Computed values

hybrid DFT (HSE06) run on HeCa3Al2O6 [I4/mmm] finished: calculated electronic band gap = 5.32 eV
hybrid DFT (HSE06) run on NaBa3SbO6 [R-3c] finished: calculated electronic band gap = 4.74 eV
hybrid DFT (HSE06) run on LiScSi2O6 [C2/c] finished: calculated electronic band gap = 7.10 eV
DFT (r2SCAN) run on Sr2Pb2GdCu3O8 [P4/mmm] (remark: without spin-orbit coupling) finished: calculated electronic band gap = 0.48 eV
HSE06+D3 run on LiCaAs [Pnma] finished: calculated electronic band gap = 1.61 eV
hybrid DFT (HSE06) run on Sr2ZnN2 [I4/mmm] finished: calculated electronic band gap = 1.68 eV
HSEsol run on ordered Ba0.875Sr0.125As2S4 [P1] finished: calculated electronic band gap = 2.73 eV
hybrid DFT (HSE06) run on LaSi2P6 [Cmc21] finished: calculated electronic band gap = 1.45 eV
an optimally tuned hybrid run on rhombohedral PrZnPO (remark: 4f levels left out) finished: calculated electronic band gap = 2.13 eV
HSEsol run on Cs2CaTe2 [Ibam] finished: calculated electronic band gap = 2.95 eV
hybrid DFT (HSE06) run on CaAs2P [P-1] finished: calculated electronic band gap = 0.00 eV
HSEsol run on Al35MoN36 [P3m1] finished: calculated electronic band gap = 1.71 eV
hybrid DFT (HSE06) run on Bi8CdGe7Se20 [P3m1] finished: calculated electronic band gap = 0.94 eV
hybrid DFT (HSE06) run on GdInO3 [Ibca] finished: calculated electronic band gap = 3.47 eV
DFT (r2SCAN) run on InGeSe [R-3m] finished: calculated electronic band gap = 0.45 eV
hybrid DFT (HSE06) run on patronite VS4 [C2/c] finished: calculated electronic band gap = 2.47 eV [measured: band gap 1.0 eV (approximate)]
r2SCAN0 run on Hf7Sn8VF48 [I4/mmm] finished: calculated electronic band gap = 3.68 eV
r2SCANh run on Bi23Ge2AsO40 [P1] finished: calculated electronic band gap = 3.60 eV
hybrid DFT (HSE06) run on La2Bi4O9 [C2] finished: calculated electronic band gap = 2.46 eV
hybrid DFT (HSE06) run on ScVO3 [Ibca] finished: calculated electronic band gap = 2.51 eV
DD-RSH-CAM with spin-orbit coupling run on BiCdO3 [R3] finished: calculated electronic band gap = 2.34 eV
DFT (r2SCAN) run on MoSi2-type Zr2Pd [I4/mmm] finished: calculated electronic band gap = 0.00 eV
HSE06+D3 run on CuGeAsTe [R3m] finished: calculated electronic band gap = 0.00 eV
hybrid DFT (HSE06) run on CrTaO4 [I41md] finished: calculated electronic band gap = 3.74 eV [measured: CrTaO4 (alloy, P42/mnm): band gap 2.82 eV (UV-vis diffuse reflectance)]
hybrid DFT (HSE06) run on Tl4Au6Se5 [P31m] finished: calculated electronic band gap = 1.55 eV
DFT (r2SCAN) run on InNb6Te8 [R-3] finished: calculated electronic band gap = 0.00 eV
hybrid DFT (HSE06) run on La8V7WO32 [P1] finished: calculated electronic band gap = 2.49 eV
hybrid DFT (HSE06) run on In2SnO5 [Cmcm] finished: calculated electronic band gap = 2.98 eV
hybrid DFT (HSE06) run on LaSiTe3 [P21/c] finished: calculated electronic band gap = 2.03 eV
GW (G₀W₀@r2SCAN) run on Pb7Ti12SnO32 [Cm], start: r²SCAN finished: calculated electronic band gap = 3.11 eV
DFT (r2SCAN) run on LuHfN2 [I41/amd] finished: calculated electronic band gap = 0.00 eV
hybrid DFT (HSE06) run on AgCdInS3 [Pna21] finished: calculated electronic band gap = 1.73 eV